## In5Sn2Bi (Pbam)
r2SCAN meta-GGA results
energy above hull: 86 meV/atom

## SrNpN3 (C2/m)
r2SCAN meta-GGA results
energy above hull: 22 meV/atom

## La2Nb2Ge2N (I4/mmm, tetragonal)
r2SCAN meta-GGA results
energy above hull: 29 meV/atom
cohesive energy: 5.71 eV/atom
states at Fermi level: 0.53 per eV per atom
unenhanced Sommerfeld coefficient: 8.75 mJ/(mol K²)

## Ba3Zn3In2 (Cmcm, orthorhombic)
r2SCAN meta-GGA results
energy above hull: 62 meV/atom
states at Fermi level: 0.58 per eV per atom
unenhanced Sommerfeld coefficient: 10.88 mJ/(mol K²)

## AcHIBr (R3m, rhombohedral)
r2SCAN+rVV10 results
energy above hull: 1 meV/atom

## La3Pt3Bi4 (I-43d)
r2SCAN+rVV10 results
energy above hull: 9 meV/atom

## Sc3AuCN (P-3m1, trigonal)
r2SCAN meta-GGA results
energy above hull: 96 meV/atom
cohesive energy: 5.77 eV/atom
states at Fermi level: 0.31 per eV per atom
unenhanced Sommerfeld coefficient: 4.44 mJ/(mol K²)
density: 6.65 g/cm³
formation energy with spin-orbit coupling: -1.123 eV/atom

## La2Ni3RuAs4 (P-4m2)
r2SCAN meta-GGA results
energy above hull: 47 meV/atom

## FeB-type LaSi (Pnma, orthorhombic)
r2SCAN meta-GGA results
energy above hull: 0.0 meV/atom
cohesive energy: 5.10 eV/atom
states at Fermi level: 0.70 per eV per atom
unenhanced Sommerfeld coefficient: 3.28 mJ/(mol K²)
density: 5.35 g/cm³
experimental value: Sommerfeld coefficient = 5.34 mJ/(mol K²) (from the low-temperature heat capacity, on a polycrystal), density = 5.386 g/cm³ (orthorhombic, X-ray density)

## Ba7Bi(BO3)6 (R-3, rhombohedral)
r2SCAN meta-GGA results
energy above hull: 0.0 meV/atom
cohesive energy: 6.11 eV/atom
formation energy with spin-orbit coupling: -2.816 eV/atom

## Ti6Mn5Pt (Immm, orthorhombic)
r2SCAN meta-GGA results
energy above hull: 11 meV/atom

## Na4InNp3N8 (C2/m, monoclinic)
r2SCAN meta-GGA results
energy above hull: 50 meV/atom

## MgIn6Ga8 (R-3, rhombohedral)
r2SCAN meta-GGA results
energy above hull: 76 meV/atom

## CrNi3Pd4 (C2/m, monoclinic)
r2SCAN meta-GGA results
energy above hull: 85 meV/atom
cohesive energy: 4.23 eV/atom
states at Fermi level: 1.03 per eV per atom
unenhanced Sommerfeld coefficient: 19.36 mJ/(mol K²)
density: 10.19 g/cm³

## Cr3RuRh4 (I4/mmm, tetragonal)
r2SCAN meta-GGA results
energy above hull: 14 meV/atom

## CrMnFeGe (I-4m2, tetragonal)
r2SCAN meta-GGA results
energy above hull: 84 meV/atom
cohesive energy: 3.85 eV/atom
states at Fermi level: 0.58 per eV per atom
unenhanced Sommerfeld coefficient: 5.48 mJ/(mol K²)
density: 7.25 g/cm³

## VPdAu2 (P21/m, monoclinic)
r2SCAN meta-GGA results
energy above hull: 48 meV/atom

## TbVO3 (P21/c, monoclinic)
r2SCAN+U results
remark: 4f levels left out
energy above hull: 0.0 meV/atom
density: 7.58 g/cm³
net moment without 4f moments: 0.00 μB per formula unit

## V2GaAl2 (C2/c, monoclinic)
r2SCAN meta-GGA results
energy above hull: 95 meV/atom

## Cr5NiRh6 (Immm, orthorhombic)
r2SCAN meta-GGA results
energy above hull: 15 meV/atom

## CsCl-type SmCd
r2SCAN meta-GGA results
energy above hull: 0.0 meV/atom

## Ra2BiF8 (Imm2, orthorhombic)
r2SCAN meta-GGA results
energy above hull: 12 meV/atom
cohesive energy: 4.37 eV/atom
density: 7.50 g/cm³
formation energy with spin-orbit coupling: -3.207 eV/atom

## Np2Be4AlSi3 (P-4m2, tetragonal)
r2SCAN meta-GGA results
energy above hull: 4 meV/atom

## TiTa2O6 (P-1, triclinic)
r2SCAN meta-GGA results
energy above hull: 26 meV/atom
cohesive energy: 7.22 eV/atom
states at Fermi level: 0.16 per eV per atom
unenhanced Sommerfeld coefficient: 3.42 mJ/(mol K²)
density: 8.21 g/cm³
formation energy with spin-orbit coupling: -3.038 eV/atom

## TlV4O10 (P-1)
r2SCAN+U results
energy above hull: 6 meV/atom
formation energy with spin-orbit coupling: -2.221 eV/atom

## Ca5Bi2As (Pnma)
r2SCAN+rVV10 results
energy above hull: 0.0 meV/atom
cohesive energy: 3.57 eV/atom
density: 4.79 g/cm³
formation energy with spin-orbit coupling: -1.152 eV/atom

## Sm2O3 (P-3m1, trigonal)
r2SCAN meta-GGA results
energy above hull: 18 meV/atom

## Ba4Al5 (P63/mmc, hexagonal)
r2SCAN meta-GGA results
energy above hull: 0.0 meV/atom
cohesive energy: 3.20 eV/atom
states at Fermi level: 0.40 per eV per atom
unenhanced Sommerfeld coefficient: 8.46 mJ/(mol K²)

## Ti5Mn4Sn (P4/mmm, tetragonal)
r2SCAN meta-GGA results
energy above hull: 84 meV/atom

## Cs2Na2NpSe4 (C2/m, monoclinic)
r2SCAN+rVV10 results
energy above hull: 54 meV/atom

## In4Ge (C2/m, monoclinic)
r2SCAN meta-GGA results
energy above hull: 129 meV/atom

## LiMg2AtO6 (R3, rhombohedral)
r2SCAN meta-GGA results
energy above hull: 80 meV/atom